Computed values

Task: estimate the GGA-PBE result for antifluorite Br$_{6}$K$_{2}$Re ((001) plane strained biaxially by +2.4%) (remark: not the ground state).
Answer: largest spin moment on one atom 2.352 μB, energy relative to the unstrained cell 1.544 meV/atom and mean in-plane stress, positive in tension 0.318 GPa

In experiments on Mn2O7Sb2 (P3121), the volume is 11.81 Å³/atom (diffraction).
Task: estimate the PBE+U result for pyrochlore Mn$_{2}$O$_{7}$Sb$_{2}$.
Answer: volume 12.4 Å³ per atom

In the lab, unstrained Rb2MoO4 (C2/m) shows a volume of 20.24 Å³/atom (diffraction).
Q: What does GGA-PBEsol give for Rb2MoO4 [C2/m] (+0.75% uniaxial strain along [100])?
A: The volume is 19.9 Å³ per atom.

Q: What does GGA-PBEsol give for tetragonal Si$_{2}$W [I4/mmm]?
A: The lowest optical phonon at the zone centre (negative if imaginary) is 262.4 cm⁻¹.

Task: estimate the GFN1-xTB (tight binding) result for Al$_{2}$AsP [R3m] (under 2 GPa pressure).
Answer: volume 20.9 Å³ per atom

Task: estimate the GGA-PBEsol result for rhombohedral KNbO3 [R3m].
Answer: energy relative to the P4mm structure -1.41 meV/atom

Task: estimate the PBE+U result for NiO$_{3}$Pr perovskite [Pnma].
Answer: formation energy -2.43 eV per atom

Q: What does PBE+U give for Fe1 Nd3 O6 [Cmc2$_1$, #36]?
A: The volume is 15.3 Å³ per atom.

Task: estimate the SevenNet-l3i5 (machine-learned potential) result for zinc-blende GaSb [F-43m] (+2% biaxial strain in the (001) plane).
Answer: energy relative to the unstrained cell 3.210 meV/atom and mean in-plane stress, positive in tension 0.868 GPa

In the lab, O4TaY (C2/c) shows a band gap of 5.0 eV (transmittance).
Task: estimate the GGA-PBE result for O$_{4}$TaY [P$\bar{4}$m2].
Answer: calculated smallest direct gap 2.878 eV

Task: estimate the r²SCAN result for As$_{2}$AuIn$_{3}$Se$_{2}$ [P$\bar{4}$m2].
Answer: volume 28.1 Å³ per atom

Q: What does WC give for a 2D sheet of Fe$_{2}$STe (in-plane uniaxial ε = +1.2%, ⊥ shortest lattice translation) (remark: doubtful)?
A: The calculated band gap is 0.00 eV.

Task: estimate the GGA-PBE result for GeSi [P6$_{3}$mc].
Answer: volume 21.9 Å³ per atom

Q: What does GGA-PBEsol give for AlGaN$_{2}$ [P3m1]?
A: The volume is 10.9 Å³ per atom.

Q: What does GFN1-xTB (tight binding) give for C$_{5}$GeSi$_{4}$ [I$\bar{4}$m2] ((001) plane strained biaxially by +0.8%) (remark: doubtful)?
A: The hole mass (harmonic mean over directions) is 0.684 m_e.

Task: estimate the PET-MAD-S 1.6 (machine-learned potential) result for HNSr$_{2}$ [R$\bar{3}$m].
Answer: formation energy -0.78 eV per atom

Q: What does GGA-PBE give for BaInScSi$_{2}$ [Cmmm] ((001) plane strained biaxially by +2.4%)?
A: The volume is 25.5 Å³ per atom.

Q: What does PET-OMat-S (machine-learned potential) give for InN$_{8}$Sc$_{5}$Y$_{2}$ [Cmmm] (strained +0.75% in shear between [010] and [001])?
A: The energy relative to the unstrained cell is 0.287 meV/atom and the shear stress is 0.963 GPa.

Q: What does GGA-PBEsol give for Ga$_{3}$In$_{2}$N$_{5}$ [R$\bar{3}$m]?
A: The density is 7.916 g/cm³, the mean distance to the nearest neighbour is 2.184 Å, the lattice constant a is 3.108 Å, the lattice constant c is 38.27 Å and the mean distance from the Ga site to its 6 nearest neighbours is 2.154 Å.

Q: What does GGA-PBE give for CoFe$_{2}$ [I4/mmm] (remark: not the ground state)?
A: The density of states within about 0.2 eV of the Fermi level is 1.507 states/eV per atom, the mean Fermi velocity is 2.608 10⁵ m/s, the spin polarisation near the Fermi level is 21.99 % and the largest spin moment on one atom is 2.148 μB.

Q: What does GGA-PBE give for Ge$_{2}$SnTe$_{5}$Zn [P3m1] (remark: doubtful: it includes the strain energy of another functional's geometry)?
A: The formation energy is -0.12 eV per atom.

Task: estimate the r²SCAN+D3(BJ) result for tetragonal MgMoO$_{6}$Sr$_{2}$.
Answer: formation energy -2.95 eV per atom

Task: estimate the GGA-PBE result for α-CdO$_{4}$S ((100) plane strained biaxially by +1%).
Answer: calculated band gap 3.04 eV

Task: estimate the PET-OMat-S (machine-learned potential) result for Al4PAsSb2 [Pm].
Answer: lowest optical phonon at the zone centre (negative if imaginary) 61.00 cm⁻¹